Calculated properties

Compound & Space group & Theory & Remark & Result & measured \\
\hline
ScHfFeCoSi2 & Pmn21, orthorhombic & r2SCAN meta-GGA & - & V/N 14.5 Å³ per atom & - \\
Ta4PtZn2(131) surface & Cmmm, orthorhombic & r2SCAN meta-GGA & - & E_surf 2.47 J m-2 & - \\
Na3LaH2O2 & I4/mmm, tetragonal & PBEsol, at the ground state's structure & - & estimated energy separation from the Ce³⁺ 5d state to the conduction band minimum 0.29 eV & - \\
TiV2MoO10 & Pmn21, orthorhombic & r2SCAN+U & - & volumetric mass density 3.06 g/cc; E_hull (compound itself excluded from the hull) 10 meV per atom & - \\
ThPtSn & F-43m & r2SCAN+rVV10 & - & bulk modulus K 121 GPa & - \\
π-SnSe & P213 & r2SCAN+rVV10 & - & V/N 27.7 Å³ per atom & SnSe (Fm-3m): volume = 27.27 Å³/atom (diffraction) \\
CsBaTa3Ru8In2Sn5 & Pmm2, orthorhombic & r2SCAN+rVV10 & - & V/N 22.9 Å³ per atom & - \\
CaNiPt4(10-10) surface & P-6m2, hexagonal & r2SCAN meta-GGA & on the CaPt side of (10−10), with the saddle 0.82 eV below the gas & kinetic barrier to dissociative adsorption of H2O gas with the r2SCAN meta-GGA 0.00 eV & - \\
Y5Cu4Sb3 & P-3m1 & r2SCAN meta-GGA & - & total magnetic moment per atom 0.00 μ_B/atom & - \\
Mg3Si4H4Br6 & P-3m1, trigonal & r2SCAN meta-GGA & - & volumetric mass density 2.82 g/cc; E_hull (compound itself excluded from the hull) 18 meV per atom; cohesive energy 3.31 eV/atom & - \\
Ba10RuO11 & Immm, orthorhombic & r2SCAN meta-GGA & - & V/N 20.3 Å³ per atom & - \\
Al3Si2C2N3 & R3m, rhombohedral & HSEsol & - & total magnetic moment per atom 0.00 μ_B/atom & - \\
Zr3Ti3BSb2 & P-62m, hexagonal & r2SCAN meta-GGA & - & total magnetic moment per atom 0.00 μ_B/atom & - \\
Rb2InGaTe4 & I-42m, tetragonal & r2SCAN+rVV10 & - & enthalpy of formation -0.87 eV/atom & - \\
Hf2GaAl & Amm2, orthorhombic & r2SCAN meta-GGA & - & V/N 18.5 Å³ per atom & - \\
Ba10V6O25 & P-6, hexagonal & r2SCAN+rVV10 & - & enthalpy of formation -3.15 eV/atom & - \\